Calculated properties

With GGA-PBEsol, we obtain for LiGaVS4 [Imma] a cell length a of 6.714 angstrom, a unit-cell edge length b of 7.197 angstrom, a c of 10.41 angstrom, a crystallographic density D$_x$ of 3.377 g/cc, an avg. NN distance r$_{NN}$ of 2.360 angstrom and a min. S–1NN distance of 2.337 angstrom. With GGA-PBEsol, we obtain for BiLa$_2$Sb [R-3m, rhombohedral] a cell length a of 4.597 angstrom, a c of 22.52 angstrom, a crystallographic density D$_x$ of 7.354 g/cc and an avg. NN distance r$_{NN}$ of 3.241 angstrom. With r²SCAN, we obtain for intermetallic SrGa$_2$ [P6/mmm, hexagonal] a cell length a of 4.308 angstrom, a c of 4.790 angstrom, a crystallographic density D$_x$ of 4.899 g/cc, an avg. NN distance r$_{NN}$ of 2.809 angstrom, a min. Ga–1NN distance of 2.487 angstrom and a first-shell Ga bond distance (max.) of 2.487 angstrom. As measured, it has a = 4.344, c = 4.732 Å (AlB2 type). Calculations on 211 MAX phase AlCNb$_2$ with GGA-PBEsol yield a cell length a of 3.090 angstrom, a c of 13.84 angstrom, a crystallographic density D$_x$ of 6.522 g/cc, an avg. NN distance r$_{NN}$ of 2.340 angstrom, a min. Nb–1NN distance of 2.168 angstrom and a first-shell Nb bond distance (max.) of 2.168 angstrom. In experiments on it, a = 3.106 Å (powder, X-ray diffraction) and the density is 6.44 g/cm³ (ceramic). With GGA-PBE, we obtain for lead niobium titanium oxide (Pb$_2$NbTiO$_6$) [P4/mmm, tetragonal] a cell length a of 4.030 angstrom, a c of 8.057 angstrom, a crystallographic density D$_x$ of 8.262 g/cc, an avg. NN distance r$_{NN}$ of 2.157 angstrom, a min. O–1NN distance of 2.002 angstrom and a first-shell O bond distance (max.) of 2.027 angstrom. Calculations on GaAl7As8 [P-4m2] (+1% biaxial strain in the (001) plane) with r²SCAN yield a cell length a of 8.113 angstrom, a c of 5.617 angstrom, a crystallographic density D$_x$ of 3.853 g/cc, an avg. NN distance r$_{NN}$ of 2.466 angstrom, a min. Al–1NN distance of 2.465 angstrom and a first-shell Al bond distance (max.) of 2.468 angstrom. With GGA-PBEsol, we obtain for intermetallic CoNi$_6$Cu [P4/mmm, tetragonal] (+0.8% uniaxial strain along [001]) a cell length a of 3.464 angstrom, a c of 7.003 angstrom, a crystallographic density D$_x$ of 9.379 g/cc, an avg. NN distance r$_{NN}$ of 2.444 angstrom, a min. Cu–1NN distance of 2.449 angstrom and a first-shell Cu bond distance (max.) of 2.484 angstrom. With GGA-PBEsol, we obtain for Pd4GeSi [C2/m] (-3.6% biaxial strain in the (001) plane) a cell length a of 6.939 angstrom, a unit-cell edge length b of 3.795 angstrom, a c of 7.442 angstrom, a crystallographic density D$_x$ of 9.540 g/cc, an avg. NN distance r$_{NN}$ of 2.418 angstrom and a min. Pd–1NN distance of 2.400 angstrom.